crystal; symmetry; system; functional; remark; calculated band gap Eg [eV]; measured
rhombohedral CaSeTeZn; R3m; -; HSE06@PBE; -; 1.38; -
AlAs; -; isolated sheet; rSCAN; -; 1.98; -
trigonal AsGa2Sb; P3m1; constrained to the Al2AsSb lattice; r²SCAN; -; 0.00; unstrained GaAs0.5Sb0.5 (alloy, F-43m): band gap 0.81 eV
HfGeO4; Cmmm; -; PBE0@PBE; -; 4.30; -
ZnSiS3; R3c; +2% uniaxial strain along [0001]; HSE06@PBE; doubtful: the step to a band edge, which was taken from another method's bands, may not hold here; 0.96; -
tetragonal Ge2NiPd2Si; P-4m2; (001) in-plane biaxial strain of -1.2%; GGA-PBEsol; -; 0.00; -
SrCd3O4; Pm-3m; -; GGA-PBE; -; 0.00; -
orthorhombic HfO4Zr; Pmmn; (001) in-plane biaxial strain of -2%; revTPSS; -; 4.43; -
trigonal CoMgO6Zn4; P3m1; -; r²SCAN; "not the ground state; doubtful: the gap is so narrow that the bands may be crossed or inverted"; 0.11; -
Pb2CoCdO4; P4/mmm; -; r²SCAN; -; 0.00; -
dolomite-type B2MgO6Sn; -; -; HSE06@PBE; -; 5.39; -
cubic AsClLi6O5; F-43m; (001) in-plane biaxial strain of +2.25%; rSCAN; -; 4.47; -
rhombohedral BiNaS2; R-3m; +3% [11-20] uniaxial strain, lateral dimensions fixed; HSE03; -; 1.77; BiNaS2 (alloy, Fm-3m): band gap 1.4 eV (nanostructure, optical absorption)
trigonal CdSSeZn; P3m1; -; HSE06@PBE; -; 2.21; Cd0.5Zn0.5S0.5Se0.5 (wurtzite, P63mc): band gap 2.43 eV (film, 300 K, optical transmission)
LuAgNF; R3m; -; HSE06@PBE; -; 1.72; -
monoclinic Na2NbO6Ta; C2; -; revPBE; -; 3.89; -
Mo3SSe3Te2; -; sheet, +1% biaxial strain in its plane; GGA-PBEsol; -; 1.33; -
tetragonal Co6CuFe5Pt2; P4mm; -; optB88-vdW; -; 0.00; -
tetragonal NbO4W; P-42_1m; -; GGA-PBE; -; 0.00; -
monoclinic As3Ga2In4Sb3; C2; +2.4% [001] uniaxial strain, lateral dimensions fixed; GGA-PBEsol; -; 0.00; -
tetragonal Ba2O6TiZr; P4/mmm; -; PBE0; -; 3.91; Ba2O6TiZr (alloy, Pm-3m): band gap 3.3 eV (diffuse reflectance)
CoSb3 skutterudite; -; -; HSE06; -; 0.63; band gap 0.03 eV (skutterudite, ultraviolet photoemission spectroscopy)
rhombohedral AlGa3O6; R3; -; r²SCAN; -; 4.20; Al0.5Ga1.5O3 (alloy, monoclinic beta, C2/m): band gap 5.15 eV (film, XPS energy loss onset)
rhombohedral EuSeSrTe; R3m; -4.5% [0001] uniaxial strain, lateral dimensions fixed; GGA-PBE; -; 0.00; -